## GaBNP, neutral N vacancy in a sheet, 32-atom cell
DFT-PBEsol results
remark: doubtful
EA: 3.93 eV

## Mo3Ga2B2 (Immm)
optPBE-vdW results
DOS near EF (about ±0.4 eV): 0.697 states/eV per atom

## Pt3Bi2Se2 (I213), Pb_Pt, substituted fraction x = 1/12
AM05 results
DOS near EF (about ±0.4 eV): 0.331 states/eV per atom

## Sn3PtS5Se3 (Pm), Br_S (site 1 of 5), substituted fraction x = 1/10
rVV10 results
theoretical max. energy gap near EF: 0.319 eV
theoretical energy of the lowest unoccupied state relative to the highest occupied state: 0.000 eV

## TiSiO4 (P-421m), (0 0 1) face, film thickness 17.1 Å
revTPSS results
remark: doubtful: it includes the strain energy of another functional's geometry
γ_surf: 2.23 J/m^2

## Mg3CdTe4 (Pm-3m)
DFT-HSE06 results
theoretical band-gap energy: 0.00 eV
experiment: Mg3CdTe4 (alloy, F-43m): band gap = 2.8 eV (film)

## Cd3Zn2S4Te (Imm2), V_Cd× (site 1 of 3), 30-atom supercell, referenced to the pure elements
vdW-DF2 results
remark: doubtful: it includes the strain energy of another functional's geometry
E_form: 1.28 eV

## Pt2Ni8Ga (C2/m), (1 1 0) face, film thickness 6.9 Å
DFT-r2SCAN results
nearest-neighbor distance averaged over all atoms: 2.427 Å
film thickness measured between the outermost atomic centers: 6.215 Å
minimum interatomic distance: 2.360 Å